Task: estimate the HSE06 result for Nb3Mo2CrN6 [C2/m] (remark: not the ground state; doubtful).
Answer: average volume per atom 9.9 Å3/atom

Q: What does Stillinger-Weber (force field) give for Cd2SeS [P-4m2]?
A: The average volume per atom is 26.2 Å3/atom.

Task: estimate the r2SCAN result for RbLiCuAs [P2<sub>1</sub>/m].
Answer: average volume per atom 25.7 Å3/atom

Q: What does PBEsol give for MoN [Pm-3m]?
A: The average volume per atom is 11.2 Å3/atom.
When MoN (P63mc) is measured, the volume is 10.01 Å³/atom (diffraction).

Task: estimate the r2SCAN result for Cs2Rb2TeSSe4 [Cm].
Answer: average volume per atom 37.6 Å3/atom

Q: What does PET-OMat-S+D3(BJ) (machine-learned potential) give for As<sub>4</sub>SeS<sub>3</sub>Br<sub>4</sub> [Cm] (remark: doubtful: it relaxed to a cell whose proportions differ from the given one's by over 8%)?
A: The average volume per atom is 25.5 Å3/atom.

Q: What does PET-OMat-S (machine-learned potential) give for Hf<sub>6</sub>NiSe<sub>2</sub> [P-62m]?
A: The average volume per atom is 19.0 Å3/atom.

Q: What does PBEsol give for Rb2ZrCl4Br2 [C2/m]?
A: The average volume per atom is 30.6 Å3/atom.